Computed values

cubic ReO3 in Pm-3m, +1.5% uniaxial strain along [111] by DFT-PBEsol -> phonon-limited basal-plane resistivity at room temperature 5.364 micro-ohm cm, c-axis electron-phonon resistivity at room temperature 5.118 micro-ohm cm, total EPC strength λ 0.203, electron MFP at room temperature 25.93 nm; vs observed: unstrained ReO3 (Pm-3m): resistivity 10 μΩ cm (300 K), resistivity 6.95 μΩ cm (300 K)
chalcopyrite ZnSiN2, +0.5% isotropic strain within the (001) plane by DFT-PBEsol -> strain energy per atom 0.337 meV per atom, mean in-plane stress σ∥ (positive = tensile) 1.362 GPa